Simulation summary

1. Cu2CrSnS4 in I-42m: HSE06 calculated band gap 1.19 eV
2. Na2CaTiO4 in I-42m: r²SCAN ΔE_f -2.72 eV per atom
3. Bi2OS2 in P4/nmm: r²SCAN clamped-ion permittivity ε_∞ computed with the r2SCAN functional 13.43
4. rock-salt copper(I) bromide: HSE06 calculated lowest direct bandgap 3.71 eV [experiment: CuBr (cubic, F-43m): band gap = 2.94 eV (293 K)]
5. LiSr2NF2 in Immm: r²SCAN volume per atom 17.5 Å3/atom
6. PtAu2Al6 in I4/mmm: r²SCAN width of the transparency window above the lowest plasmon 0.00 eV, spectral width of the hyperbolic region 0.00 eV, CIELAB chroma C*_ab 63, CIELAB L* 88, a* value -3, b* value 63
7. Hf4N5 in I4/m, wavelength: 633, thickness: 10: GGA-PBE b* value -8, CIELAB chroma C*_ab 11, planar-surface α_s 62 %, visible light transmittance of a 10 nm thick film 58 %, spectral width of the hyperbolic region 0.00 eV
8. ZrIrBe in Pnma: r²SCAN theoretical density 10.92 g/cm3, energy relative to competing phases 48 meV per atom, cohesive energy of the solid 6.33 eV per atom, density of states at the Fermi level 0.59 per eV per atom
9. Cs2Cu3Se3 in Cm: r2SCAN+rVV10 width of the transparency window above the lowest plasmon 1.25 eV, spectral width of the hyperbolic region 1.21 eV, CIELAB chroma C*_ab 14, CIELAB L* 41, a* value -4, b* value -13
10. KPt2B2 in I4/mmm: r²SCAN magnetic moment per atom 0.00 Bohr magnetons per atom
11. NaHg in Cmmm: GGA-PBEsol volume per atom 24.6 Å3/atom [experiment: NaHg (Cmcm): volume = 25.26 Å³/atom (diffraction)]
12. Li2MgCl4 in Cmc21: GGA-PBEsol lowest principal piezoelectric d coefficient (E ∥ polar axis) -16.0 pC/N, maximum thickness-shear electromechanical coupling coefficient k² 17.2 %, maximum effective transverse piezoelectric coefficient e31,f 0.31 C m⁻², largest ratio of the squared effective piezoelectric coefficient e31,f to the absolute permittivity 2.0 GPa
13. Nb2Pd in Fmmm: GGA-PBEsol ΔE_f -0.25 eV per atom
14. ordered LiSr0.75Ca0.25As in P63mc: r²SCAN clamped-ion permittivity ε_∞ computed with the r2SCAN functional 7.69
15. La2NBrCl2 in C2/m: r²SCAN theoretical density 4.81 g/cm3, energy relative to competing phases 3 meV per atom, cohesive energy of the solid 5.21 eV per atom
16. Mg3H4F2 in C2/m: HSE06 magnetic moment per atom 0.00 Bohr magnetons per atom
17. mercuric iodide (HgI2) in I-42d: HSE06+D3 ΔE_f -0.36 eV per atom [experiment: HgI2 (coccinite, P42/nmc): formation enthalpy = -25.2 kcal/mol, or -0.364 eV/atom (red form)]
18. dicesium disulfide (Cs2S2) in Immm: r²SCAN ΔE_f -1.13 eV per atom
19. CuMo3Te3 in P63/m: r2SCAN+rVV10 volume per atom 24.4 Å3/atom
20. BaBiCl in I4/mmm: r2SCAN+rVV10 volume per atom 32.9 Å3/atom
21. LuAgCdSe3 in Imm2: HSE06 calculated band gap 1.34 eV
22. ordered GeAs0.5P1.5 in Pnma: r2SCANh ΔE_f -0.01 eV per atom
23. ScNiZnAl in F-43m: GGA-PBEsol phonon-limited electrical resistivity at room temperature in the lowest-resistivity direction 24.51 micro-ohm cm, ratio of the resistivity along the least conductive direction to that along the most conductive 1.00, resistivity of a square wire of width 8 nm at room temperature 34.2 micro-ohm cm
24. Hf2In5C in R-3m: r2SCAN+rVV10 magnetic moment per atom 0.00 Bohr magnetons per atom
25. LiMgN in F-43m: rev-vdW-DF2 magnetic moment per atom 0.00 Bohr magnetons per atom
26. CsClO2 in Cmcm: r²SCAN ΔE_f -0.78 eV per atom
27. Yb2O2(CN2) in P-3m1: r²SCAN (remark: the magnetic order is undecided) maximum on-site magnetic moment 0.93 Bohr magnetons, saturation magnetisation μ_0M_s 0.25 T, ferromagnetic stabilization energy relative to the lowest competing magnetic order 0.0 meV per magnetic atom
28. rhombohedral barium titanate: r²SCAN K_0 115 GPa [experiment: bulk modulus = 124 GPa (rhombohedral perovskite, 175 K, high-pressure neutron powder diffraction)]
29. K3ScB2O6 in Pnnm: a learned potential, Reuss's bound at 300 K, on a structure that the potential relaxed and DFT didn't bulk modulus in the Reuss approximation at room temperature computed with a machine-learned force field 79.2 GPa
30. BiCuO2 in P21/m: GGA-PBEsol (remark: without LO-TO splitting) highest Γ-point phonon frequency 632 1/cm
31. LiZn2Ga in Fm-3m: r²SCAN magnetic moment per atom 0.00 Bohr magnetons per atom
32. Cu2AuNbSe4 in P-42m: r²SCAN volume per atom 24.2 Å3/atom